First-principles data

MgRuIrGa in F-43m / TM / heat of formation -0.28 eV/atom
HfMo₅Ge₂ in P-4m2 / DFT (r2SCAN) / average volume per atom 15.6 A^3/atom
Y6Co4NiPd in I4/mmm, +2.4% uniaxial strain along [100] / r²SCAN+rVV10 / electronic density of states near the Fermi level (within about 0.4 eV) 0.471 states/eV per atom / spin polarization near the Fermi level 19.06 % / largest local spin magnetic moment μ_spin 1.383 μ_B
BaHfBi₂ in R-3m / hybrid DFT (HSE06) / electronic density of states near the Fermi level (within about 0.2 eV) 0.156 states/eV per atom / avg. Fermi velocity vF 6.099 10⁵ m/s
WPtCd in P4/nmm, (001) biaxial strain, ε∥ = +3%, ε⊥ = 0 / WC / electronic density of states near the Fermi level (within about 0.2 eV) 0.539 states/eV per atom
Al₂Se₂S in Cm / rVV10 / electron band mass 0.23 m_0
hexagonal chromium disilicide, under uniaxial strain of -2.4% in the [0001] direction / DFT (PBEsol) / min. optical phonon freq. at Γ (imag. as negative) 204.8 cm^-1 / κl,avg (300 K) 25.76 W m-1 K-1 / basal-plane (⊥ c) lattice thermal conductivity at T = 300 K 20.89 W m-1 K-1 / κL,c(300 K) 35.48 W m-1 K-1 / average κL at 300 K (isotopically pure) 27.07 W m-1 K-1 [observed: unstrained CrSi2 (P6222): thermal conductivity = 10.2 W/(m K) (300 K, bulk sample), thermal conductivity = 10.5 W/(m K) (single crystal, in the basal plane, 300 K, less the electrons' part), thermal conductivity = 14.5 W/(m K) (single crystal, along c, 300 K, less the electrons' part)]
Sc₄HfTaCo₆ in I4/mmm / SevenNet-0 (machine-learned potential) / GH 26.33 GPa / modulus of elasticity (Hill average) 73.99 GPa / elastic constant C11 177.3 GPa / elastic constant C12 109.6 GPa / elastic constant C13 110.1 GPa / elastic constant C33 159.8 GPa
Ra2ZrSnO6 in Fm-3m / PET-MAD-S 1.6 (machine-learned potential) (remark: without LO-TO splitting) / highest phonon wavenumber at q = 0 (without LO–TO splitting) 679 cm^-1
La₂Rh₃Pt in R-3m / hybrid DFT (HSE06) (remark: without LO-TO splitting) / highest phonon wavenumber at q = 0 (without LO–TO splitting) 233 cm^-1
Hf2SnGeO8 in Cmmm / DFT (r2SCAN) / incompressibility 230 GPa
Li2SiSe3 in Cc / DFT (LDA) (remark: doubtful: it includes the strain energy of another functional's geometry) / heat of formation -0.86 eV/atom
Ta₂Al₅Co in Cmmm / DFT (r2SCAN) (remark: not the ground state) / mean Co–neighbor distance (12 nearest neighbors) 2.787 angstrom
Nb₈Au in I4/mmm / PET-OMat-S (machine-learned potential) / GH 43.23 GPa / modulus of elasticity (Hill average) 119.8 GPa / elastic constant C11 252.5 GPa / elastic constant C12 131.3 GPa / elastic constant C13 141.4 GPa / elastic constant C33 243.5 GPa
Rb₃K₂AgSb₂ in R-3m / DFT (PBEsol) / elastic constant C44 3.73 GPa / isotropic Poisson ratio (VRH) 0.299 / longitudinal wave speed cL in a polycrystal 2.618 km/s / speed of sound (shear waves, polycrystal) 1.401 km/s / θD from the mean sound velocity 138.4 K
CuAgB2S4 in I-4 / DFT (r2SCAN) / calculated energy gap 2.16 eV
Ge₄RuP₄ in P1 / hybrid DFT (HSE06) / maximum distance from P to its first-shell neighbors 2.396 angstrom
InGaAs₂O₈ in C2 / DFT (PBEsol) / incompressibility 13 GPa
Zr₂VMn in R-3m / HSEsol / calculated energy gap 0.00 eV
Zn₄Se₃S in P-43m / vdW-DF3-opt2 / heat of formation -0.72 eV/atom
InB₄N₄P in R3m / BEEF-vdW / electronic density of states near the Fermi level (within about 0.2 eV) 0.122 states/eV per atom
Al₄PAs₃ in R3m / MS-PBEl / average volume per atom 22.7 A^3/atom
rock salt indium phosphide in Fm-3m / vdW-DF-C09 / average volume per atom 20.9 A^3/atom [observed: InP (F-43m): volume = 25.27 Å³/atom (diffraction)]
LaPd₃Si in P4mm / MACE-MPA-0 (machine-learned potential) / min. optical phonon freq. at Γ (imag. as negative) 73.80 cm^-1